Simulation summary

crystal	symmetry	case	method	remark	result	lab value
Si6C5Ge	Pm, no. 6	-	DFT-LDA	-	density of electronic states g(E) within roughly 0.4 eV on either side of the Fermi level 0.080 states/eV per atom	-
Ga2AlPAs2	Imm2, no. 44	(010) slab, thickness t = 17.8 Å	DFT-LDA	doubtful: it includes the strain energy of another functional's geometry	E_surf 0.78 J/m^2	-
magnesium metaniobate (MgNb2O6)	P2_1/c, no. 14	neutral native oxygen interstitial, calculated in a cell of 36 atoms	DD-PBE0+SOC	-	theoretical largest eigenvalue gap in the neighborhood of the Fermi level 4.438 eV; theoretical energy separation between the highest filled and lowest empty states 4.438 eV	undoped MgNb2O6 (Pbcn): optical gap = 4.2 eV (single crystal, 15 K, optical absorption edge)
Ta2Mn3Si	P6_3/mmc, no. 194	(10-10) slab, thickness t = 12.5 Å	GGA-PBEsol	-	density of electronic states g(E) within roughly 0.2 eV on either side of the Fermi level 0.985 states/eV per atom; electron spin polarization in an energy window around E_F 35.72 %; maximum site-projected spin moment 2.979 Bohr magnetons	-
Sn3AsTe2	-	(110) film, ~12 Å thick, indexed on the ordered crystal's axes, outermost Sn replaced by Hf	GGA-PBEsol	-	work function φ 3.88 eV	-
CaSc4Pd5	P4/mmm, no. 123	(110) slab, thickness t = 9.4 Å	PET-MAD-S 1.6 (machine-learned potential)	-	E_surf 1.17 J/m^2	-
MgCdSSe	Pmc2_1, no. 26	(010) slab, thickness t = 14.4 Å	r2SCAN meta-GGA	-	theoretical min. direct gap 2.271 eV	-
AuSb	Pnma, no. 62	bismuth replacing antimony, substituted fraction x = 1/16	HISS	-	density of electronic states g(E) within roughly 0.4 eV on either side of the Fermi level 0.300 states/eV per atom	-
Ti2TaNbAl12	P4/mmm	-	GGA-PBEsol	-	C33 258.7 GPa; C44 107.3 GPa; VRH Poisson's ratio 0.173	-
beryllium dihydride (BeH2)	I-42d, no. 122	(110) slab, thickness t = 11.1 Å	HSE06 hybrid DFT	-	E_surf 0.92 J/m^2	-
SnGe3S4Se2Te2	Cm	-	r2SCAN+D3(BJ)	doubtful: the cell and its end members may not have kept one structure	formation energy referenced to the Pm phases of Ge2S2SeTe and Sn2S2SeTe 15.24 meV/atom	-
Hf3PtCu2Zn3	P-62m	-	r2SCAN+SOC	doubtful: it includes the strain energy of another functional's geometry	heat of formation -0.42 eV per atom	-
La2ZnGe	Fm-3m, no. 225	neutral hydrogen interstitial defect, calculated in a cell of 32 atoms	HSE06 hybrid DFT	-	density of electronic states g(E) within roughly 0.4 eV on either side of the Fermi level 0.493 states/eV per atom	-
WReS3Se	Cm, no. 8	sheet, 2L	r2SCAN meta-GGA	-	density of electronic states g(E) within roughly 0.2 eV on either side of the Fermi level 0.465 states/eV per atom	-
W3Si5C8	Cm, no. 8	aluminum replacing silicon (site 5 of 5), substituted fraction x = 1/10	WC	doubtful: it includes the strain energy of another functional's geometry	substitution energy 0.30 eV	-
MnCu2TeO6	R3, no. 146	neutral vacant copper site (3-fold site), calculated in a cell of 40 atoms	N12	-	net spin magnetization integrated over the cell 4.995 Bohr magnetons; maximum site-projected spin moment 2.488 Bohr magnetons	-
CsICl6	R-3m, no. 166	-	r2SCAN meta-GGA	-	theoretical largest eigenvalue gap in the neighborhood of the Fermi level 2.410 eV; theoretical energy separation between the highest filled and lowest empty states 2.410 eV	-
anticotunnite dilithium oxide	-	(001) slab, thickness t = 5.8 Å	r2SCAN meta-GGA	-	E_surf 0.63 J/m^2	-
Li2VF6	P4_2/mnm, no. 136	zinc replacing lithium, substituted fraction x = 1/8	PBE0	doubtful	theoretical largest eigenvalue gap in the neighborhood of the Fermi level 1.297 eV	-
CdSn3Te4	P4/mmm	(110) surface, 15.5 Å film	HISS	doubtful: it includes the strain energy of another functional's geometry	E_surf 0.18 J/m^2	-
B5N4P	Imm2, no. 44	carbon replacing nitrogen (site 2 of 2), substituted fraction x = 1/20	MACE-MPA-0 (machine-learned potential)	-	substitution energy 2.03 eV	-
Mo2S2SeTe	P-6m2	-	HSE03	-	theoretical largest eigenvalue gap in the neighborhood of the Fermi level 0.470 eV; theoretical energy separation between the highest filled and lowest empty states 0.470 eV	-
Ca3Cu2Zn2P4	P-3m1, no. 164	neutral zinc-on-phosphorus antisite defect (4-fold site), calculated in a cell of 44 atoms	GGA-PBEsol	doubtful: the moment doesn't fit the electron count, so bands are partly filled on this k-mesh	net spin magnetization integrated over the cell 0.565 Bohr magnetons; maximum site-projected spin moment 0.051 Bohr magnetons	-
aluminum orthoniobate (AlNbO4)	C2/c, no. 15	neutral niobium-on-aluminum antisite defect, relative to the pure elements, supercell of 24 atoms	r2SCAN meta-GGA	-	ΔE_f 2.84 eV	-